Calculated properties

Formula, Space group, Case, Theory, Remark, Magnetic moment per atom [μ_B/atom], lab value
NbNi12In3, "P4/mmm, no. 123", -, DFT (PBE), -, 0.1, -
KTiPCl, "R3m, no. 160", -, DFT-LDA, -, 0.2, -
Fe2Co4SbSi, R-3m, -, PW91, -, 1.2, -
WVO4, Cmmm, -, DFT (PBE), -, 0.4, -
NdOCl, "P4/nmm, no. 129", +0.5% uniaxial strain along [100], DFT (PBEsol), -, 1.0, -
Cu2NiI6O18, P-1, -, r2SCAN meta-GGA, -, 0.1, -
CsNaMnO2, "Cccm, no. 66", -, PBE+U, -, 0.0, -
Hf4Cr5Mn3, "P63/mmc, no. 194", -, DFT (PBE), -, 0.0, -
Fe3Co5, "Pmm2, no. 25", -0.75% uniaxial strain along [001], DFT (PBE), -, 2.1, -
Fe2Mn2Ni, "I4mm, no. 107", -, DFT (PBEsol), not the ground state, 1.5, -
PtNi5, "P2/m, no. 10", -, LDA (VWN), -, 0.6, -
FeCo3, "Cmmm, no. 65", "+2.25% uniaxial strain along [001], other dimensions held", DFT (PBE), -, 1.9, -
EuMnSi, "Pnma, no. 62", -, PBE+U, -, 1.4, -
KFe2Hg9, "P6/mmm, no. 191", -, DFT-LDA, -, 0.5, -
ordered FeSe0.5Te0.5, "P3m1, no. 156", -, revPBE, -, 0.0, -
V3Fe3Co2, "P-4m2, no. 115", -, DFT-LDA, -, 0.9, -
spinel ZnCr2S4, -, spins ferromagnetic, PBE+U, -, 0.9, "ZnCr2S4 (Fd-3m): saturation moment per atom 0.8571 μB (single crystal, in a saturating field, 1.5 K, pulsed-field magnetisation)"
Ca2CoAg, "P4/mmm, no. 123", -2% biaxial strain in the (001) plane, DFT (PBEsol), -, 0.1, -
Fe6PtNi5, "P4/mmm, no. 123", +0.8% uniaxial strain along [110], DFT (PBE), -, 1.6, -
Mn3Ge, "P63/mmc, no. 194", +1.2% biaxial strain in the (10-10) plane, DFT (PBE), -, 1.3, "unstrained Mn3Ge (D0_22, I4/mmm): saturation moment per atom 0.23 μB (298 K, composition Mn3.4Ge)"
A15 Cr3Ga, "Pm-3n, no. 223", on the lattice of V3Ga, DFT (PBE), -, 0.0, -
FeNiB, "Ima2, no. 46", +1.2% biaxial strain in the (001) plane, DFT (PBEsol), -, 0.7, -
La2CrN2O2, P-6m2, at 3 GPa, DFT (PBEsol), -, 0.2, -
TiVO4, I-4m2, started as F222, WC, -, 0.2, -